According to r²SCAN+U, cubic AlMn$_2$O$_8$Sc$_3$ in P2$_1$3 has a computed band gap of 2.51 eV.

At the r2SCAN level, tetragonal Fe$_3$Pd in P4/nmm shows a volume of 12.8 Å³ per atom. Experimentally, Fe3Pd (Pm-3m) has a volume of 13.91 Å³/atom (diffraction).

At the r²SCAN+rVV10 level, In2Se3 in Cm shows a volume of 27.0 Å³ per atom. As measured, In2Se3 (R-3m) has a volume of 27.85 Å³/atom (diffraction).

According to r2SCAN, rhombohedral Al$_3$Au$_2$Pb in R$\bar{3}$m has a net magnetic moment of 0.00 μB per atom.

At the r2SCAN level, monoclinic BaBiCs$_3$O$_6$Sr in C2 shows a net magnetic moment of 0.00 μB per atom.

At the r²SCAN-L level, cubic Laves phase Au$_2$Na shows a formation energy of -0.37 eV per atom.

At the r²SCAN, harmonic level, BaLaPd6 in P4/mmm shows a lowest optical phonon at Γ (negative if imaginary) by r2SCAN of 46 cm⁻¹, a highest phonon at Γ without the LO shift by r2SCAN of 154 cm⁻¹, a lowest phonon among the waves that double the cell (negative if imaginary) by r2SCAN of 31 cm⁻¹, a most imaginary phonon (negative, or 0 if there is none) by r2SCAN of 0 cm⁻¹, a top of the phonon spectrum by r2SCAN of 158 cm⁻¹ and a mean phonon frequency by r2SCAN of 95 cm⁻¹.

At the HSE06 level, monoclinic PSSe$_2$Zn in C2/m shows a computed band gap of 2.50 eV.

According to r2SCAN, the (10$\bar{1}$4) surface of rhombohedral C$_2$HfTa in R$\bar{3}$m has an adsorption energy of H by r2SCAN of 0.10 eV, an adsorption energy of CH3 by r2SCAN of 1.06 eV and an adsorption energy of H less that of CH3 by r2SCAN of -0.96 eV.

According to HSE06, orthorhombic Ca$_4$GeSi in Pmc2$_1$ has a computed least direct gap of 0.69 eV and a computed band gap with spin-orbit coupling of 0.69 eV.

At the r2SCAN level, V12WN3 in R-3 shows a net magnetic moment of 0.00 μB per atom.

At the r2SCAN level, the (110) surface of tetragonal CaO$_5$Te$_2$ in P4$_2$/nbc shows an ionization potential of 6.76 eV.